Simulation summary

| Formula | Symmetry | Case | Theory | Remark | Result | experiment |
|---|---|---|---|---|---|---|
| tetragonal I2 K1 N2 Sc1 | P4/mbm | - | DFT (PBEsol) | - | formation energy from the elements -1.0 eV/atom | - |
| fcc Ti | - | - | DFT (PBEsol) | - | ρ 4.765 g/cm3; average nearest-neighbour interatomic distance 2.868 Å; lattice constant a 4.056 Å; average Ti-site bond length (12 nearest neighbors) 2.868 Å | Ti (fcc, Fm-3m): a = 4.02 Å (film, nanostructure, nanocrystalline, initial growth stage, ion-beam sputtered); Ti (hexagonal, P63/mmc): density 4508 kg/m³ |
| Al3PN2 | Cmc21 | - | SCAN | doubtful | orientationally averaged effective hole mass (harmonic average) 1.012 m_0 | - |
| TiW2HfSi4 | Pmm2 | - | DFT-LDA | - | volume per atom 15 Å³/atom | - |
| rutile TiO2 | P42/mnm | +0.75% shear strain between [100] and [001] | WC | - | calculated energy gap 1.9 eV | unstrained TiO2 (rutile, P42/mnm): band gap 3.1 eV |
| B3 ZnO | - | -3% uniaxial deformation along [111] | PET-OMat-S (machine-learned potential) | - | volume per atom 12 Å³/atom | unstrained ZnO (P63mc): volume 11.90 Å³/atom (298 K, diffraction) |
| trigonal Ga1 In1 O6 Sc2 | P-3m1 | +0.8% (0001) biaxial strain | DFT (PBEsol) | - | volume per atom 12 Å³/atom | - |
| monoclinic Cd1 O4 Sn2 Zn1 | Cm | - | DFT (PBEsol) | doubtful: it includes the strain energy of another functional's geometry | formation energy from the elements -1.2 eV/atom | - |
| HfSi2C3 | P3m1 | - | PET-OMat-S (machine-learned potential) | - | lowest zone-centre optic mode frequency (negative when imaginary) 93.91 cm-1 | - |
| trigonal Al6 As2 P3 Sb1 | P3m1 | - | DFT (PBE) | doubtful | electron effective mass 0.23 m_0 | - |
| Hf4ZrSe10 | - | sheet, +4.8% biaxial strain in its plane | DFT (PBEsol) | - | EA 5.0 eV | - |
| tetragonal Al8 Co2 Fe1 Ni1 | P4/mmm | under 4 GPa | DFT (PBE) | - | DOS within ~0.4 eV of E_F 0.585 states/eV per atom | - |
| rhombohedral Ga2 In1 O6 Sc1 | R3 | - | DFT (PBE) | doubtful | orientationally averaged effective hole mass (harmonic average) 1.880 m_0 | - |
| trigonal Ge1 Si1 Sn1 | P3m1 | -1.2% uniaxial deformation along [0001] | r2SCAN meta-GGA | - | DOS within ~0.2 eV of E_F 0.026 states/eV per atom; energy difference ΔE with respect to the unstrained lattice 1.618 meV per atom; axial stress under uniaxial loading (tensile positive) -1.582 GPa | - |
| Ti5C2N3 | R-3m | - | GFN1-xTB (tight binding) | - | volume per atom 9 Å³/atom | - |
| tetragonal O6 Ru1 Sr2 Ta1 | P4/mmm | -0.8% (001) biaxial strain | r2SCAN meta-GGA | - | relative change in the (001) interplanar spacing 0.359 % | - |